Simulation summary

r2SCAN, of the electrons alone, at long wavelengths gives SnGe2O6 (space group C2/c) a refractive index of 1.813 and a birefringence magnitude of 0.008. r2SCAN, against HSE06's band edges predicts that a Ga_Ge center in Zn2Ge3O8 (space group P4332) has a deepest defect level measured from the nearest band edge of 1.48 eV and an acceptor transition level of the dopant relative to the valence-band maximum of 1.48 eV. r²SCAN predicts that K2Si4O9 (space group P-1) has a shear modulus of elasticity of 19 GPa and a Young's modulus of 44 GPa. Measurements on K2Si4O9 (amorphous) find a shear modulus of 19.35 GPa and a Young's modulus of 48 GPa. r²SCAN gives lanthanum iron silicide (LaFe2Si2) (space group I4/mmm) a mean E_vac for a set of vacancies of 2.20 eV. the study of a defect (r2SCAN, against HSE06's band edges) predicts that a C_P center in CuAu-ordered GaInP2 (space group P-4m2) has a defect formation enthalpy at mid-gap EF under the growth conditions most favourable to the defect of 1.96 eV. r2SCAN+rVV10 predicts that the (103) surface of CaCo2Si2 (space group I4/mmm) (no spin) has a specific surface energy of 1.8 J/m^2. the study of adsorption in HSE06+D4 (starting from r2SCAN's structures) gives the (010) surface of titanium boride (Ti5B6) (space group Cmmm) an E_ads of CO (HSE06+D4) of -4.04 eV. r²SCAN predicts that manganese iron silicide (MnFeSi) (space group P3m1) (remark: the magnetic order is undecided) has a largest site-resolved magnetic moment of 2.65 μB, a saturation magnetization of 0.37 T and a spin polarization ratio at the Fermi energy (absolute value) of 99 %. r2SCAN, at 300 K with vibrations gives zirconium nitride (Zr5N6) (space group C2/m) a r2SCAN volume at 300 K including vibrational effects of 13.02 Å^3/atom. r2SCAN+rVV10 predicts that chalcopyrite LiInS2 (space group I-42d) has an E_form of -1.1 eV/atom. r²SCAN gives nickel iridium germanide (NiIrGe2) (space group P21/m) a density of 11.23 g/cm^3, a decomposition energy (negative if stable) of 15 meV/atom, an atomisation energy per atom of 5.21 eV/atom and a total density of states (TDOS) at EF of 0.21 per eV per atom. r2SCAN+rVV10 gives Sr3Ge2B6O16 (space group P-1) a theoretical energy band gap of 5.3 eV. r²SCAN gives the (01-15) surface of Hf2V3Co (space group R-3m) (no spin) a specific surface energy of 2.7 J/m^2. r²SCAN gives HfRu3B (space group Pm-3m) a density of 11.95 g/cm^3, a decomposition energy (negative if stable) of 19 meV/atom, an atomisation energy per atom of 6.81 eV/atom and a total density of states (TDOS) at EF of 0.40 per eV per atom. r²SCAN gives the (11-20) surface of Ta2V3Os (space group P63/mmc) a specific surface energy of 3.2 J/m^2. HSE06 predicts that pyrite-type platinum diarsenide has a theoretical minimum direct band gap of 1.44 eV and a theoretical Eg^SOC of 0.64 eV. Experiment gives it a band gap of 0.5 eV (polycrystal, thermal gap, approximate, sintered sample, resistivity vs temperature). derived from a search for surface states (r2SCAN+rVV10) gives MgAg2GeO4 (space group Pc) (remark: may differ on a face or cut of like energy; a learned potential puts a cut that couldn't be used 0.06 J/m² lower) a bulk bandgap retention at the surface with a semilocal functional of 64 %. r2SCAN with independent particles and HSE06's gap predicts that copper mercury aluminum sulfide (CuHg2AlS4) (space group I-4) (gap: HSE06, wavelength: 589, thickness: 500) has a difference in optical absorption threshold between polarizations of 0.10 eV, an optical absorption coefficient α at 589 nm of 6.76 per μm, a maximum theoretical power conversion efficiency (PCE) of a solar absorber layer 500 nm thick of 32.5 % and an ion-clamped dielectric constant within the independent-particle approximation (IPA) of 7.16. r2SCAN+rVV10 predicts that AlSb2Se2Br4 (space group P-1) has an E_form of -0.8 eV/atom. r2SCAN+U predicts that iron titanium oxide (Fe4Ti2O9) (space group P-1) has a largest site-resolved magnetic moment of 3.92 μB, a saturation magnetization of 0.00 T and an energy of the lowest non-ferromagnetic order relative to the ferromagnetic state of -77 meV per magnetic atom. r2SCAN+rVV10 gives a (111)-oriented PdP4F12 surface (space group I-43m) a specific surface energy of 0.1 J/m^2. the study of adsorption in HSE06+D4 (starting from r2SCAN's structures) gives the (100) surface of yttrium iridium boride (YIr4B4) (space group P42/n) an adsorption energy ΔE_H calculated with HSE06+D4 of -0.48 eV, an adsorption energy ΔE_S calculated with HSE06+D4 of -1.61 eV and a HSE06+D4 adsorption energy difference (H minus S) of 1.13 eV. r2SCAN+U gives BaMn3O6 (space group C2/m) an atomic volume of 12 Å^3/atom. r²SCAN gives FeAl2O4 (space group Fd-3m) an atomic volume of 10 Å^3/atom. As measured, FeAl2O4 (Fd-3m) has a volume of 9.69 Å³/atom (diffraction).